First-principles data

Q: What does r²SCAN give for Pb₂CoWO₆ (C2/m)?
A: The volume is 12.7 Å³ per atom.

When CsCoO2 (Cmce) is measured, the Néel temperature is 423.7 K (by muon-spin relaxation).
Task: estimate the PBE+U linear response, Monte Carlo result for CsCoO$_2$ (#5) (transition: Néel).
Answer: Néel temperature by linear response 707 K

In the lab, BaCuTeF (P4/nmm) shows a band gap of 2.3 eV (298 K, bulk sample).
Task: estimate the r2SCAN+rVV10 result for BaCuTeF (#129).
Answer: calculated band gap 1.17 eV

Q: What does HSE06 give for WTe$_2$Cl$_4$ (#8)?
A: The calculated band gap is 1.03 eV.

Q: What does r2SCAN+U give for Na$_2$NiRhO$_6$ (#15)?
A: The energy above competing phases is 61 meV/atom.

Task: estimate the PBE result for LiIrGa$_3$ (#166).
Answer: net moment 0.00 μB per atom

Task: estimate the r2SCAN+U result for NiVReO$_7$ (#146).
Answer: energy of formation -1.85 eV per atom

Task: estimate the r²SCAN result for TaOCl$_2$ (#12).
Answer: density 5.27 g/cm³, energy above competing phases 3 meV/atom and cohesive energy 5.46 eV/atom

Q: What does r²SCAN give for GdPt$_4$Cd (#216)?
A: The density is 16.01 g/cm³, the energy above competing phases is -71 meV/atom, the cohesive energy is 5.51 eV/atom and the states at Fermi level is 0.33 per eV per atom.

Task: estimate the HSE06 result for CaMg$_2$Cu$_3$As$_3$ (#129).
Answer: energy of formation -0.59 eV per atom

Q: What does HSEsol give for Cs$_2$AgI$_3$ (#62)?
A: The calculated least direct gap is 3.66 eV and the density is 4.63 g/cm³.

Task: estimate the r²SCAN result for HfIr$_3$B$_2$ (#191).
Answer: density 16.75 g/cm³, energy above competing phases 135 meV/atom, cohesive energy 7.28 eV/atom and states at Fermi level 0.36 per eV per atom

Task: estimate the r²SCAN result for Ti2AuN (P63/mmc).
Answer: volume 13.3 Å³ per atom

Q: What does PBE give for HoIrAl (#62)?
A: The volume is 19.1 Å³ per atom.

Task: estimate the r²SCAN result for Fe$_2$Hg$_3$Se$_2$ (#139).
Answer: volume 26.0 Å³ per atom

Task: estimate the r²SCAN result for CsInP$_2$O$_7$ (#149).
Answer: energy of formation -2.29 eV per atom

Q: What does HSEsol give for Cs$_2$Te$_5$ (#63)?
A: The energy of formation is -0.63 eV per atom.

In experiments on ZnIn2Se4 (I-4), the band gap is 1.82 eV.
Task: estimate the GW (G0W0@r2SCAN) result for defect chalcopyrite ZnIn$_2$Se$_4$ (start: r²SCAN).
Answer: calculated band gap 2.22 eV

Task: estimate the r²SCAN result for Sr$_2$CaF$_6$ (#71).
Answer: static permittivity 7.1

In experiments on CsNiBr3 (P63/mmc), the volume is 29.66 Å³/atom (100 K, diffraction).
Task: estimate the r²SCAN result for CsNiBr$_3$ (#194).
Answer: volume 31.1 Å³ per atom

Q: What does r2SCAN+U give for KO₆OsSrTi (P4/nmm)?
A: The net moment is 0.00 μB per atom.

Task: estimate the r²SCAN result for Na$_3$Sn$_5$ (#139).
Answer: net moment 0.00 μB per atom

Task: estimate the r²SCAN result for LiBaCa$_3$C$_6$N$_3$ (#160).
Answer: energy of formation -0.59 eV per atom

Task: estimate the r²SCAN result for La$_3$Pt$_4$Ge$_4$ (#71).
Answer: density 10.98 g/cm³, energy above competing phases 143 meV/atom, cohesive energy 5.54 eV/atom and states at Fermi level 0.42 per eV per atom